Calculated properties

1. HfSiS4 [I4_1/amd, tetragonal]: BEEF-vdW lowest ω_opt(Γ) (< 0 if imaginary) -48.70 1/cm
2. MgZnC2N4 [R-3m], 2 + 2 superlattice: HSE06+BSE exciton binding energy (lowest direct state) 0.738 eV, refractive index at λ = 589 nm from the Bethe–Salpeter equation 2.027
3. GaN [R3m, rhombohedral], -1.6% biaxial strain in the (0001) plane: HSE06 computed direct band gap 3.184 eV; vs expt.: unstrained GaN (wurtzite, P63mc): band gap = 3.4 eV (optical)
4. BeCu2GeSe4 [I-42m]: r2SCAN mass density 5.363 g/cm³, nearest-neighbor distance averaged over all atoms 2.319 Å, lattice constant a 5.382 Å, cell length c 11.22 Å, average distance d_avg from Se to the 4 nearest atoms 2.365 Å
5. C2F6S [P2_1/m, monoclinic], at 2 GPa: HSE06+D3(BJ) (remark: without LO-TO splitting) ω_max(Γ) 1890 1/cm
6. Pb4Ta2O9 [P6_3/m, hexagonal]: PBEsol (remark: without LO-TO splitting) ω_max(Γ) 774 1/cm
7. LuSc3O6 [R-3]: HSE06 computed bandgap energy 5.92 eV
8. ordered Mg0.6Zn0.4Se [I-4m2, tetragonal]: vdW-DF-cx volume 24.9 Å^3/atom
9. W3RuN4 [P3m1, trigonal]: r2SCAN volume 11.6 Å^3/atom
10. Pb3SeTe2 [P-3m1, trigonal]: HISS volume 32.5 Å^3/atom
11. ordered Sc0.25Ga0.5Al0.25N [Amm2, orthorhombic]: PBEsol transverse wave speed cT in a polycrystalline solid 3.970 km/s, Debye temperature from elastic constants 580.0 K
12. HfZrZn [P6_3/mmc, hexagonal]: PET-OMat-S (machine-learned potential) elastic tensor component C44 47.77 GPa, νH 0.310, vL (polycrystal) 3.993 km/s, transverse wave speed cT in a polycrystalline solid 2.095 km/s, Debye temperature from elastic constants 257.8 K
13. BeHg3S4 [I-42m]: r2SCAN computed bandgap energy 0.79 eV
14. MgBe5S2Te4 [P3m1, trigonal]: PBEsol computed direct band gap 0.888 eV
15. B5P2AsSb2 [C2, monoclinic]: PBEsol formation energy per atom 0.01 eV atom⁻¹
16. full-Heusler MnFe2Si, +3.6% shear strain between [110] and [001]: optB86b-vdW magnetic moment per atom 0.75 μB per atom; vs expt.: unstrained MnFe2Si (L2_1, Fm-3m): saturation moment per atom = 0.583 μB